compound, symmetry, system, functional, remark, result, expt.
ordered In0.5Ga0.5Te, -, atomically thin sheet, GLLB-SC, doubtful: the result may have an error that comes from the set-up or the analysis, electron effective mass m* 0.20 m_e, -
Al2Cu, "I4/mmm, No. 139", "biaxial ε∥ = +1.2%, (001) plane", MACE-MPA-0 (machine-learned potential), -, E(ε) − E(0) 1.811 meV atom⁻¹; mean in-plane stress (negative in compression) 1.628 GPa, -
glaserite-type K1.5Na0.5CrO4, -, -, MACE-MPA-0 (machine-learned potential), -, average volume per atom 16.9 A^3/atom, volume = 15.97 Å³/atom (diffraction)
In4NPAs2, "P-42m, No. 111", under an applied pressure of 2 GPa, GGA-PBEsol, doubtful, DOS within ~0.2 eV of EF 0.067 states/eV per atom, -
Be3CS, "P3m1, No. 156", "(0001) plane strained biaxially by -3.6%, remaining dimensions unchanged", HSE06@PBE, -, calculated minimum direct energy gap 2.764 eV, -
Ni8Y3B6, "Fmmm, No. 69", -, GGA-PBE, -, total magnetic moment per atom 0.00 Bohr magnetons per atom, -
CdGe2SnO5, "P3m1, No. 156", constrained to the ZnGe2SnO5 lattice, LDA, -, DOS within ~0.2 eV of EF 0.102 states/eV per atom, -
CoWSi4, "P4/mmm, No. 123", -, GGA-PBEsol, -, "volumetric mass density 7.074 g/cm3; nearest-neighbor distance averaged over all atoms 2.337 Å; a 3.523 Å; unit-cell parameter c 6.716 Å; ⟨dNN⟩ (W site, 8-fold coordination) 2.592 Å", -
TiSi3O8, "P3m1, No. 156", constrained to the GeSi3O8 lattice, AM05, -, calculated minimum direct energy gap 4.627 eV, -
Ni2Mn3Si, "Fd-3m, No. 227", "biaxial ε∥ = +0.5%, (001) plane", r2SCAN+rVV10, -, total magnetic moment per atom 1.94 Bohr magnetons per atom, -
ordered Cs3SI0.5Cl0.5, "P-6m2, No. 187", -, LDA, -, average volume per atom 44.8 A^3/atom, -
ordered W0.25Mo0.75O3, "Pm, No. 6", "biaxial ε∥ = +1.5%, (001) plane", GGA-PBE, -, directionally averaged hole effective mass (harmonic mean) 1.823 m_e, -
W3Ta3N4, "P4mm, No. 99", -, r²SCAN, -, DOS within ~0.2 eV of EF 0.268 states/eV per atom, -
Mn3CdS4, "P-3m1, No. 164", under an applied pressure of 1.5 GPa, GGA-PBE, -, a 3.636 Å; unit-cell parameter c 12.19 Å; volumetric mass density 4.823 g/cm3; nearest-neighbor distance averaged over all atoms 2.575 Å, -
ordered PbGe0.75Sn0.25, "R3m, No. 160", -, PET-MAD-S 1.6 (machine-learned potential), -, Voigt–Reuss–Hill shear modulus 16.42 GPa; aggregate Young's modulus Y (VRH) 43.64 GPa; elastic constant C11 67.73 GPa; elastic constant C12 31.47 GPa; elastic constant C13 28.01 GPa; elastic constant C33 71.49 GPa, -
rocksalt NbC, -, -, GGA-PBEsol, -, DOS within ~0.2 eV of EF 0.358 states/eV per atom; average electron speed at the Fermi level 8.242 10⁵ m/s; Voigt–Reuss–Hill shear modulus 217.0 GPa; aggregate Young's modulus Y (VRH) 531.7 GPa; elastic constant C11 720.4 GPa; elastic constant C12 123.2 GPa, "shear modulus = 182 GPa, Young's modulus = 580 GPa, C11 = 620 GPa (rock salt, single crystal), C12 = 200 GPa (rock salt, single crystal)"
Na2Zn2CSe, P4mm, -, PBE+D3(BJ), -, heat of formation -0.06 eV atom⁻¹, -
ordered PbZr0.5Ti0.5S3, "Amm2, No. 38", -, GGA-PBE, doubtful: it includes the strain energy of another functional's geometry, heat of formation -0.93 eV atom⁻¹, -
SnSO4, -, sheet, GGA-PBEsol, -, ionization potential 8.01 eV, -
PtPdSi2, "Pmn21, No. 31", "biaxial ε∥ = +2%, (001) plane", r²SCAN, -, a 3.635 Å; lattice parameter b 5.691 Å; unit-cell parameter c 5.900 Å; volumetric mass density 9.733 g/cm3; nearest-neighbor distance averaged over all atoms 2.432 Å; shortest center-to-vertex distance in the Pd coordination polyhedron 2.419 Å, -
PdPtSi, "Pm, No. 6", -, RPBE, -, average volume per atom 14.9 A^3/atom, -
ordered CdS0.25Te0.75, "Pmm2, No. 25", constrained to the Hg4STe3 lattice, GGA-PBEsol, -, Voigt–Reuss–Hill shear modulus 15.18 GPa; aggregate Young's modulus Y (VRH) 40.63 GPa; ν (Hill average) 0.338; polycrystalline P-wave velocity 3.334 km s⁻¹; transverse acoustic velocity vT in polycrystalline form 1.649 km s⁻¹, -
ordered PbS0.2Se0.8, "I4/mmm, No. 139", "biaxial ε∥ = -1.5%, (110) plane", MACE-MPA-0 (machine-learned potential), -, E(ε) − E(0) 4.919 meV atom⁻¹; mean in-plane stress (negative in compression) -1.848 GPa, -
Sc3BiO6, "R3, No. 146", -, GGA-PBEsol, doubtful: it includes the strain energy of another functional's geometry, heat of formation -3.02 eV atom⁻¹, -